WC predicts that K3Au2I in P4/mmm has an atomic volume of 32.3 Å³/atom.

SevenNet-l3i5 (machine-learned potential) gives C7Cr2Si2Ti3 in R3m a lowest zone-center optical phonon frequency (negative if imaginary) of 33.95 cm-1.

PBEsol+SOC gives In2BiSe in R-3m a near-Fermi-level density of states (DOS, window half-width ≈ 0.2 eV) of 0.414 states/eV per atom and an average Fermi velocity of 7.841 10⁵ m/s.

revTPSS predicts that Al5P2AsBi2 in I-4m2 has a hole conductivity effective mass (directional harmonic mean) of 0.361 m_e.

DFT-HSE06 predicts that H6NiPt in R-3 (remark: without LO-TO splitting) has a maximum zone-center phonon frequency (no LO-TO splitting) of 2124 cm-1.

DFT-r2SCAN predicts that GaNiPt2 in P4/mmm (+4.5% [001]/[100] shear strain) has a mean nearest-neighbour distance of 2.601 Å, a shortest center-to-vertex distance in the Ni coordination polyhedron of 2.601 Å and a maximum distance from Ni to its first-shell neighbors of 2.755 Å.

DFT-PBEsol gives NiSeTe in P3m1 a near-Fermi-level density of states (DOS, window half-width ≈ 0.2 eV) of 0.481 states/eV per atom, an average Fermi velocity of 5.437 10⁵ m/s, a Drude ħω_p (rms average over x, y and z) of 4.923 eV, a Drude ħω_p (ab-plane component) of 5.019 eV, a Drude plasma frequency for light polarized along c of 4.726 eV and a direction-averaged ρλ of 13.60 10⁻¹⁶ Ω m².

DFT-r2SCAN predicts that NiPt2Si6 in P-3m1 has a bulk resistivity at room temperature of 22.3 uOhm cm.

M06-2X gives AgLi2PS4 in I-42m (+4.5% [100]/[001] shear strain) a calculated smallest valence-to-conduction band gap at the same k-point of 6.218 eV.

As measured, LiZnN (F-43m) has a volume of 9.67 Å³/atom (diffraction). DFT-PBEsol gives Nowotny–Juza lithium zinc nitride an atomic volume of 9.6 Å³/atom.

DD-r2SCANH predicts that Hf2O8SiTi in I-4m2 has a calculated bandgap of 6.54 eV.

DFT-r2SCAN predicts that PdNi5 in Cmmm has an atomic volume of 11.3 Å³/atom.

BEEF-vdW gives Ga2TeSe in R-3m (remark: without LO-TO splitting) a maximum zone-center phonon frequency (no LO-TO splitting) of 151 cm-1.

DFT-PBEsol gives AsB2P in P-4m2 (at p = 8 GPa) an atomic volume of 12.0 Å³/atom.

DFT-PBEsol predicts that BrIP2Sr4 in R-3m has an E_form of -1.59 eV/atom.

DFT-PBEsol gives AuInTe2 in P1 a bulk modulus B of 28 GPa.